Simulation summary

r2SCAN meta-GGA predicts that ScGa2AlN4 (#166) has a theoretical smallest direct gap of 2.659 eV.
r2SCAN meta-GGA gives MgMoS4 (#13) a lowest optical phonon at the zone centre (negative if imaginary) of 36.43 cm⁻¹.
r2SCAN+D4 predicts that BeCd2Se3 (Cc) has a theoretical smallest direct gap of 1.777 eV.
DFT (PBEsol) gives YCr2SiP (I4mm) (remark: not the ground state) a transverse speed of sound in a polycrystal of 3.571 km/s and an elastic Debye temperature of 482.3 K.
HSE06 hybrid DFT gives Zn2SeTe (#156) (at 2 GPa) a lattice constant a of 4.137 Å, a lattice constant c of 20.38 Å, a density of 5.564 g/cm³, a mean distance to the nearest neighbour of 2.510 Å, a shortest distance from Zn to its first shell of neighbours of 2.443 Å and a longest distance from Zn to its first shell of neighbours of 2.634 Å.
r2SCAN meta-GGA gives MgPtIn (#216) a volume of 21.0 Å³ per atom.
DFT (PBEsol) predicts that VWAl (#107) has a volume of 14.6 Å³ per atom.
mBEEF gives RbCa2TaO5 (#71) a mean electron effective mass of 1.15 electron masses.
MS-PBEl predicts that Ta3Mo (#65) has a density of states within about 0.2 eV of the Fermi level of 1.020 states/eV per atom.
DFT-LDA gives Ca2SiSe2S2 (#9) (remark: doubtful: it includes the strain energy of another functional's geometry) a formation energy of -1.50 eV per atom.
r2SCAN meta-GGA predicts that HfZrTi2N4 (#139) has a formation energy of -1.88 eV per atom.
MACE-MPA-0 (machine-learned potential) predicts that Sc2O3 (#194) (remark: without LO-TO splitting) has a highest zone-center phonon frequency of 622 cm⁻¹. In the lab, Sc2O3 (Ia-3) shows a highest zone-centre phonon of 669 cm⁻¹ (powder, Raman).
DFT-LDA gives MgLaCuP2 (P3m1) an elastic constant C13 of 58.52 GPa, an elastic constant C33 of 142.3 GPa, an elastic constant C44 of 42.14 GPa, a Poisson's ratio (Hill average) of 0.275, a longitudinal speed of sound in a polycrystal of 5.540 km/s and a transverse speed of sound in a polycrystal of 3.087 km/s.
DFT (PBEsol) predicts that Cu2SnS3 (Imm2) has a highest zone-centre vibration of the computed cell of 345.0 cm⁻¹.
HLE17 predicts that GaAl3N3As (#6) has a density of states within about 0.2 eV of the Fermi level of 0.078 states/eV per atom.
r2SCAN meta-GGA predicts that CoNi3Ga4Ge4 (#121) has a volume of 14.4 Å³ per atom.
optB88-vdW predicts that L12 CrPt3 (#221) has a volume of 15.0 Å³ per atom. Experimentally, it has a volume of 14.52 Å³/atom (diffraction).
PBEsol+SOC gives VZn3 (#221) a density of states within about 0.2 eV of the Fermi level of 0.487 states/eV per atom.
rigid-ion Morse (force field) gives BaSr2O3 (#71) a shear modulus (Hill average) of 36.22 GPa, a Young's modulus (Hill average) of 92.23 GPa, a Poisson's ratio (Hill average) of 0.273, a longitudinal speed of sound in a polycrystal of 4.609 km/s, a transverse speed of sound in a polycrystal of 2.574 km/s and an elastic Debye temperature of 324.0 K.
MACE-MPA-0 (machine-learned potential) predicts that K2MgSiS4 (I-42m) has a volume of 24.2 Å³ per atom.
r2SCAN meta-GGA predicts that MgLa2HfO6 (R-3) (on the lattice of MgLa2GeO6) has a lowest optical phonon at the zone centre (negative if imaginary) of -62.35 cm⁻¹, a mean electronic relative permittivity of 4.510, a long-wavelength refractive index (mean over directions) of 2.124 and a birefringence (extraordinary less ordinary index) of -0.086.
DFT (PBEsol) predicts that NiAs-type MgTe (#194) (+3% biaxial strain in the (11-20) plane) has a lowest optical phonon at the zone centre (negative if imaginary) of 84.47 cm⁻¹, a mean electronic relative permittivity of 9.127 and a long-wavelength refractive index (mean over directions) of 3.021.
HSE06 hybrid DFT gives Pb2CaSbBr2Cl (#123) (remark: without LO-TO splitting) a highest zone-center phonon frequency of 193 cm⁻¹.
HSEsol gives InSn2 (I4/mmm) a density of states within about 0.2 eV of the Fermi level of 0.520 states/eV per atom and a mean Fermi velocity of 11.14 10⁵ m/s.